Task: estimate the HSE12s result for cubic Mg-Y-Ag compound MgY2Ag (Fm-3m, #225).
Answer: theoretical energy gap 0.00 eV

Q: What does rMS-RPBEl give for AlB3SbAs3 (Pm)?
A: The theoretical energy gap is 0.72 eV.

Task: estimate the HSEsol result for orthorhombic Zn-La compound ZnLa2 (Cmcm, #63).
Answer: theoretical energy gap 0.00 eV

Task: estimate the HSE06 result for YPtAuAg (I-4m2) (+0.5% uniaxial strain along [001]).
Answer: theoretical energy gap 0.00 eV

Q: What does HLE17 give for Al3PAs2 (P3m1) (at 6 GPa)?
A: The theoretical energy gap is 2.37 eV.

Task: estimate the DD-RSH-CAM result for cubic RhAsSe (P2_13, #198) (on the lattice of RhAsTe).
Answer: theoretical energy gap 1.08 eV

Q: What does HSE06 give for HfO2 (Pca21) (+1.2% shear strain between [100] and [010])?
A: The theoretical energy gap is 6.01 eV.
Experiment gives unstrained HfO2 (phase not stated) a band gap of 5.8 eV (approximate).

Task: estimate the HSE06 result for cubic barium zirconium titanium oxide Ba2ZrTiO6 (Fm-3m, #225).
Answer: theoretical energy gap 3.87 eV
In the lab, Ba2ZrTiO6 (alloy, Pm-3m) shows a band gap of 3.3 eV (diffuse reflectance).

Q: What does M08-SO give for rhombohedral Zn3Hg2S3Se2 (R3m, #160)?
A: The theoretical energy gap is 2.67 eV.

Q: What does HISS+SOC give for Au2GaSb (R3m)?
A: The theoretical energy gap is 0.00 eV.

Task: estimate the HSE06 result for ferroelectric LiNbO3 (R3c) (+2% biaxial strain in the (0001) plane, other dimensions held).
Answer: theoretical energy gap 4.98 eV
In experiments on unstrained LiNbO3 (trigonal, R3c), the band gap is 4.0 eV.

Task: estimate the HSE06 result for rhombohedral In7As4Sb3 (R3m, #160).
Answer: theoretical energy gap 0.00 eV

Q: What does PBEsol give for PbSi5C6 (C222)?
A: The theoretical energy gap is 1.46 eV.

Q: What does LDA give for orthorhombic Rb2P3N3 (Fmmm, #69) (remark: doubtful: it relaxed to a cell whose proportions differ from the given one's by over 8%)?
A: The theoretical energy gap is 0.00 eV.

Q: What does PBEsol give for rhombohedral ordered AlAs0.5Sb0.5 (R-3m, #166)?
A: The theoretical energy gap is 0.00 eV.

Q: What does HSE06 give for rhombohedral Zn3Be2S4Te (R3m, #160)?
A: The theoretical energy gap is 2.38 eV.